First-principles data

Compound  Symmetry  System  Functional  Remark  Result  experiment
SrFeAlSe4  P4/nbm  -  HSE06  -  density 4.239 g/cm³; mean distance to the nearest neighbour 2.525 Å; lattice constant a 7.823 Å; lattice constant c 6.226 Å; mean distance from the Fe site to its 4 nearest neighbours 2.426 Å  -
FeLa2LiO6  R-3, rhombohedral  -0.75% uniaxial strain along [0001]  PBEsol  not the ground state  mean electron effective mass 1.09 m_e  -
AlV3  P63/mmc, hexagonal  -  r2SCAN  doubtful: the average over energy may be far from the value at the Fermi level itself, and can even change the other way  density of states within about 0.2 eV of the Fermi level 1.332 states/eV per atom  -
W2Ta3CN4  P3m1, trigonal  on the lattice of Ta3Zr2CN4  PBEsol  -  elastic constant C33 683.5 GPa; elastic constant C44 161.6 GPa; Poisson's ratio (Hill average) 0.210; longitudinal speed of sound in a polycrystal 6.019 km/s; transverse speed of sound in a polycrystal 3.647 km/s; elastic Debye temperature 534.9 K  -
GaCd2CuS4  I-42m, tetragonal  -0.5% uniaxial strain along [001]  LDA  -  calculated band gap 0.70 eV  -
Pd8Sn3  C2/m  -  PBEsol  without LO-TO splitting  highest zone-center phonon frequency 205 cm-1  -
ZrVMo2N4  P-1  -  r2SCAN  doubtful: the cells may differ in a second way, such as a distortion that only some of them made, so their differences needn't come from the stated change  density of states within about 0.4 eV of the Fermi level 0.364 states/eV per atom; energy relative to the P2/m order with 44% unlike pairs -20.28 meV/atom  -
Ti2V2O7  Fd-3m, cubic  on the lattice of Al2Ti2O7  PBEsol+DMFT  -  largest lasting moment of a d shell in the paramagnet 1.999 μB; largest instantaneous moment of a d shell 2.182 μB  -
U2RhCd8  P4/mmm  -  PBEsol  -  formation energy 0.23 eV/atom  -
Cu2PbSr3O6  P-1, triclinic  P-1 order with 44% unlike pairs  SevenNet-l3i5 (machine-learned potential)  -  bulk modulus 94 GPa  -
D019 Ir3W  -  -  MS2  -  density of states within about 0.2 eV of the Fermi level 0.527 states/eV per atom  -
Ga7P6Sb  Cm, monoclinic  -  r2SCAN  -  volume 21.3 Å³/atom  -
SnNi3Au3In3  P3m1  -  r2SCAN  -  density of states within about 0.2 eV of the Fermi level 0.452 states/eV per atom  -
ordered Mg0.25Cd0.75Se0.25Te0.75  P3m1, trigonal  -3.6% biaxial strain in the (0001) plane, other dimensions held  HSEsol  -  calculated band gap 1.33 eV  -
ordered In0.8Al0.2P0.8As0.2  R3m, rhombohedral  -1% biaxial strain in the (11-20) plane  PBEsol  -  volume 24.6 Å³/atom  -
K2AcBiS4  P2/m  on the lattice of K2AcBiSe4  r2SCAN  doubtful  hole mass (harmonic mean over directions) 1.173 m_e  -
PbMg2SrTe4  P2/m, monoclinic  -  PBEsol  -  formation energy -0.92 eV/atom  -
Ga3AuZr2  R-3m, rhombohedral  -  LDA+SOC  -  density of states within about 0.2 eV of the Fermi level 0.528 states/eV per atom  -
ZrTaCr2C4  P2/m, monoclinic  -  r2SCAN  not the ground state  bulk modulus 249 GPa  -
AuNa3Te2  I4132, cubic  on the lattice of Ag3AuTe2  r2SCAN  -  mean distance to the nearest neighbour 2.766 Å; mean distance from the Na site to its 10 nearest neighbours 3.085 Å  -
Y2Ga4ScAlN8  Amm2  -3% uniaxial strain along [001]  DD-r2SCANH  -  onset of strong absorption (10 per μm) 4.298 eV; reflectance at 589 nm 17.16 %; refractive index at 589 nm 2.414; extinction coefficient at 589 nm 0.000; refractive index at 193 nm 2.938; extinction coefficient at 193 nm 1.520  -
SrCaNi2O4  I4/mmm  -  AM05  -  density of states within about 0.2 eV of the Fermi level 0.755 states/eV per atom; spin polarisation near the Fermi level -62.84 %; largest spin moment on one atom 0.511 μB  -
Sn2TiS2Te2Se2  C2/m, monoclinic  -3% biaxial strain in the (100) plane, other dimensions held  HSE06+D3(BJ)  -  calculated band gap 0.00 eV  -
BiLi3Se4  Cmmm, orthorhombic  -  PBEsol  -  density 5.559 g/cm³; mean distance to the nearest neighbour 2.744 Å; lattice constant a 6.318 Å; lattice constant b 11.13 Å; lattice constant c 4.634 Å; mean distance from the Li site to its first shell of neighbours 2.758 Å  -
C3H8ClNO4  P21/c  at 4 GPa  r2SCAN+D3(BJ)-ATM  -  mean electron effective mass 1.40 m_e  -
GaPdPtPr  P63mc, hexagonal  -  PET-OMat-S (machine-learned potential)  -  elastic constant C44 30.18 GPa; Poisson's ratio (Hill average) 0.346; longitudinal speed of sound in a polycrystal 3.666 km/s; transverse speed of sound in a polycrystal 1.777 km/s; elastic Debye temperature 217.1 K  -
Rh4ScHf5  P4/mmm, tetragonal  -  PET-OMat-S (machine-learned potential)  -  bulk modulus 134 GPa  -
Ba2Pd4AuP3  P-4m2  -  AM05  -  volume 19.2 Å³/atom  -
Ir3SmB  Pm-3m, cubic  -  PBEsol+U+SOC  -  net magnetic moment 0.98 μB/atom  -
MnCo2Ni8  C2/m  -  r2SCAN  -  calculated band gap 0.00 eV  -
Rh13Cr3  Amm2, orthorhombic  -  BLYP  -  calculated band gap 0.00 eV  -
2H-CuYO2  P63/mmc, hexagonal  -3% biaxial strain in the (0001) plane  HSE06  -  lattice constant a 3.417 Å; lattice constant c 11.62 Å; density 5.216 g/cm³; mean distance to the nearest neighbour 1.933 Å; shortest distance from Cu to its first shell of neighbours 1.829 Å; longest distance from Cu to its first shell of neighbours 1.829 Å  unstrained CuYO2 (P63/mmc): a = 3.522, c = 11.42 Å (powder)